Calculated properties

r2SCAN predicts that the (11-20) surface of ZrTe in P-6m2 has a surface energy per unit area of 1.1 J/m².
r2SCAN predicts that Sc3ZrP4 in C2/m has a mean atomic volume of 19 A^3/atom.
HSE06, as a correction to r2SCAN+rVV10 predicts that the (10-10) surface of Li2HfCl6 in P-31m has an ionization potential from the HSE06 hybrid functional of 7.88 eV and a HSE06 electron affinity of 2.82 eV.
r2SCAN gives the YPdCu4 (331) surface in F-43m, No. 216 a surface energy per unit area of 1.6 J/m².
r2SCAN predicts that Cr2B in I4/mcm, No. 140 has a modulus of rigidity of 205 GPa and an E-modulus of 506 GPa.
r2SCAN+rVV10 predicts that the (100) surface of Sr2ZnIrO6 in I4/m (remark: about 1.1 eV less on a face of like energy) has a depth of the conduction band minimum below the vacuum level in semilocal DFT of 5.13 eV and an ionization potential (semilocal DFT) of 5.72 eV.
r2SCAN gives the TiV2AlB4 (0001) surface in P6_3/mmc, No. 194 a surface energy per unit area of 2.6 J/m².
r2SCAN gives RbC6 in P6/mmm, No. 191 a magnetization M of 0.0 Bohr magnetons per atom.
HSE06 predicts that Gd2Lu2ScH5O5 in I-4m2, No. 119 has a calculated minimum direct energy gap of 4.45 eV, a calculated band gap with SOC of 4.23 eV, a crystallographic density Dx of 7.54 g cm⁻³ and an E_hull (compound itself excluded from the hull) of 42 meV/atom.
r2SCAN gives CoTe in P6_3/mmc, No. 194 a largest atom-resolved magnetic moment of 1.53 μB, a magnetic polarization J of 0.00 T, a Fermi-level spin polarization magnitude of 0.00 % and a magnetic energy difference ΔE = E_other − EFM (lowest-energy other order) of -10 meV per magnetic atom.
r2SCAN predicts that the Li2Pt3As (0001) surface in R-3m, No. 166 (remark: on (0001), S next to Li, H to Pt) has a dissociation barrier of adsorbed H2S (r2SCAN) of 0.30 eV and a r2SCAN TS energy for H2S dissociation relative to the gas-phase molecule and clean surface of -0.2 eV.
r2SCAN+rVV10 predicts that RbAgZrSeS2 in Cmcm, No. 63 has a formation enthalpy of -1.3 eV per atom.
r2SCAN gives the (111) surface of TiCoSn in F-43m a surface energy per unit area of 1.6 J/m².
HSE06 gives Ca2Ge in Pnma, No. 62 a calculated minimum direct energy gap of 0.74 eV and a calculated band gap with SOC of 0.74 eV.
r2SCAN predicts that CsCdHfPSe2 in Cmcm, No. 63 has an electronic contribution to the dielectric constant from r2SCAN of 8.23.
r2SCAN predicts that the (001) surface of Zr2IrPtAuHg in Amm2 has a surface energy per unit area of 1.6 J/m².
r2SCAN gives TlBiS2 in C2/m, No. 12 a formation enthalpy of -0.5 eV per atom.
r2SCAN gives Mn2Ru3Si in Immm a mean atomic volume of 13 A^3/atom.
r2SCAN+D4 gives the SbSeBr (102) surface in P2_1/m, No. 11 (remark: perhaps lowered by a distortion) a surface energy per unit area of 0.1 J/m².
r2SCAN+rVV10 gives Mg7Zn8AlOF31 in Cmm2, No. 35 a modulus of rigidity of 45 GPa and an E-modulus of 119 GPa.
r2SCAN predicts that the TlAgMgCdSe4 (210) surface in P-42c, No. 112 has a surface energy per unit area of 0.4 J/m².
r2SCAN predicts that ZnInGaSnN4 in I-4, No. 82 has a modulus of rigidity of 73 GPa and an E-modulus of 191 GPa.
HSE06 predicts that CaCuVO4F in C2/c, No. 15 has a calculated band gap of 4.0 eV.
PBEsol predicts that the Tl2TiF6 (0001) surface in P-3m1, No. 164 has a surface energy per unit area of 0.1 J/m².
HSE06 gives PbTeSe3 in R3c, No. 161 a calculated band gap of 1.1 eV.
Experiment gives InI (Cmcm) a volume of 37.20 Å³/atom (diffraction). HSE06 predicts that InI in Fm-3m, No. 225 has a mean atomic volume of 44 A^3/atom.
r2SCAN predicts that BaLaAlOsSiO3 in P4/nmm, No. 129 has a modulus of rigidity of 66 GPa and an E-modulus of 170 GPa.
HSE06 predicts that CaInGaO4 in Pnma, No. 62 has a formation enthalpy of -2.2 eV per atom.
r2SCAN gives the Cs4Li4Cu2Ga2Se5S3 (10-1) surface in C2, No. 5 a surface energy per unit area of 0.4 J/m².
Experimentally, Pb2As2O7 (P-1) has a density of 7.15 g/cm³. r2SCAN gives Pb2As2O7 in C2, No. 5 a crystallographic density Dx of 6.18 g cm⁻³, an E_hull (compound itself excluded from the hull) of 41 meV/atom and an energy of cohesion of 4.23 eV per atom.
Measurements on BaCrO4 (Pnma) find a formation enthalpy of -348.8 kcal/mol (298 K). r2SCAN predicts that BaCrO4 in I4_1/a, No. 88 has a formation enthalpy of -2.6 eV per atom.
r2SCAN gives Ni3CoTe8 in C2/m, No. 12 a magnetization M of 0.0 Bohr magnetons per atom.